First-principles data

B2 AuCd [Pm-3m, no. 221]
functional: DFT (PBEsol)
mean atomic volume: 18.3 A^3/atom
measured: volume 18.30 Å³/atom (diffraction)

Ni3PtCo2Fe2 [Pmm2, no. 25], -2.4% uniaxial strain along [100], other dimensions held
functional: SevenNet-0 (machine-learned potential)
total energy per atom referenced to zero strain: 4.947 meV/atom
longitudinal stress in uniaxial tension (+) or compression (−): -5.782 GPa

Al4P2AsSb [Cm, no. 8]
functional: PBE+D3(BJ)
remark: doubtful: it includes the strain energy of another functional's geometry
E_f: -0.36 eV per atom

Pd3Ni3GeSi2 [P-6], at 16 GPa
functional: DFT (PBEsol)
electronic density of states near the Fermi level (within about 0.2 eV): 0.224 states/eV per atom

GeBiGaS4 [I-4m2]
functional: DFT (PBEsol)
mean atomic volume: 21.8 A^3/atom

MoSSe [P6_3mc, no. 186], +2.4% biaxial strain in the (0001) plane
functional: r2SCAN meta-GGA
calculated band gap Eg: 0.69 eV
measured: MoSSe (P3m1): optical gap 1.78 eV (film, 1 layer, 0 K, photoluminescence of the neutral exciton)

PbAuYMg [F-43m, no. 216]
functional: DFT (PBE)
density: 9.059 g/cm3
⟨dNN⟩: 3.135 Å
lattice parameter a: 7.239 Å
average nearest-neighbor distance at the 8-coordinate Pb site: 3.135 Å

AlPtMo3Nb3 [Pmm2, no. 25]
functional: DFT (PBEsol)
longest Nb–X distance (X = first-shell neighbor): 3.105 Å

Cu
functional: DFT (PBE)
mean atomic volume: 12.0 A^3/atom
measured: volume 11.49 Å³/atom (180 K, diffraction)

Al3GaO6 [R-3, no. 148]
functional: SCAN
remark: doubtful: it includes the strain energy of another functional's geometry
E_f: -3.07 eV per atom

Ag2La [P6/mmm, no. 191]
functional: CHGNet 0.3.0 (machine-learned potential)
mean atomic volume: 25.3 A^3/atom

LuLaO3 [C2/m, no. 12], +1.5% uniaxial strain along [010], other dimensions held
functional: DFT (PBE)
calculated smallest direct gap: 4.006 eV
measured: LuLaO3 (Pnma): optical gap 5.6 eV (at an unstated temperature, on a single crystal)

Zn3HgSeSTe2 [Cm, no. 8]
functional: DFT (PBE)
lowest zone-center optical phonon frequency (negative if imaginary): 24.81 cm^-1

Mo2W2NbHf [Imm2, no. 44]
functional: PET-MAD-S 1.6 (machine-learned potential)
Hill-averaged shear modulus GH: 78.36 GPa
isotropic Young's modulus in the Voigt–Reuss–Hill (VRH) scheme: 207.0 GPa
Hill-averaged Poisson ratio: 0.321
longitudinal acoustic velocity (polycrystalline average): 4.763 km s⁻¹
vt (polycrystal): 2.446 km s⁻¹
θD^el: 313.8 K

AlKSTe [Pmm2, no. 25]
functional: DFT (PBEsol)
E_f: -0.83 eV per atom

Al2Cu3Ni3 [Pmm2, no. 25]
functional: DFT-LDA
E_f: -0.35 eV per atom